DFT results

SevenNet-0 (machine-learned potential) run on silver (Ag) finished: average volume per atom = 18.1 Å3/atom; vs experiment: volume = 17.06 Å³/atom (diffraction)
PBE+D3(BJ) run on chalcopyrite silver aluminum selenide, under biaxial strain of +1.5% in the (110) plane finished: strain energy = 2.849 meV/atom, mean in-plane stress (negative in compression) = 1.247 GPa
r²SCAN run on NaCl-type tin telluride finished: mass per unit volume = 6.327 g cm⁻³, mean nearest-neighbour (NN) spacing = 3.185 Å, lattice constant a = 6.371 Å, avg. NN distance at the Sn site (6 neighbors) = 3.185 Å; vs experiment: density = 6.45 g/cm³ (cubic), a = 6.327 Å (cubic, 298 K)
WC run on fluorite zirconia finished: computed minimum direct band gap = 3.786 eV; vs experiment: ZrO2 (monoclinic, P21/c): smallest direct gap = 5.3 eV (electron energy loss spectroscopy)
DFT-LDA run on LiAg7 (Fm-3m) finished: mass per unit volume = 10.05 g cm⁻³, mean nearest-neighbour (NN) spacing = 2.813 Å, lattice constant a = 7.956 Å, avg. NN distance at the Ag site (12 neighbors) = 2.813 Å
GGA-PBEsol run on Hf₂Ti₂C₃N (No. 166) finished: electronic DOS in a window of about ±0.2 eV centered on the Fermi energy = 0.146 states/eV per atom
PBE+U run on Mg₂CoAlO₅ (No. 46) finished: ΔEf = -2.57 eV atom⁻¹
r²SCAN run on Ba2FeVO6 (Pmm2), -4.5% biaxial strain in the (100) plane finished: net magnetization = 0.42 μB/atom
r²SCAN run on ScAuTi₂O₆ (No. 121) (remark: doubtful) finished: hole effective mass (harmonic mean over directions) = 1.159 m₀
GGA-PBEsol run on Li4AlTaO6 (Amm2), +1.5% biaxial strain in the (100) plane finished: average volume per atom = 10.8 Å3/atom
AM05 run on Zn₂SeTe (No. 156) finished: electron effective mass = 0.09 m₀
PET-OMAD-S (machine-learned potential) run on Ni₃Tl₂S₂ (No. 166), under biaxial strain of +1.5% in the (101̄0) plane finished: average volume per atom = 16.9 Å3/atom
GGA-PBE run on LiInAsCl (P-6m2), on the lattice of LiInPCl finished: mean nearest-neighbour (NN) spacing = 2.458 Å, avg. NN distance at the As site (2 neighbors) = 2.458 Å
PET-OMAD-S (machine-learned potential) run on Hf2TiNbN4 (R3m), -1% biaxial strain in the (0001) plane finished: strain energy = 2.487 meV/atom, mean in-plane stress (negative in compression) = -3.781 GPa
AM05 run on ReFeAs (No. 189) (remark: doubtful: it includes the strain energy of another functional's geometry) finished: ΔEf = 0.05 eV atom⁻¹
PET-OMat-S (machine-learned potential) run on zirconium dialuminide (ZrAl₂) (No. 227) finished: lowest zone-center optical phonon frequency (negative if imaginary) = 152.5 cm^-1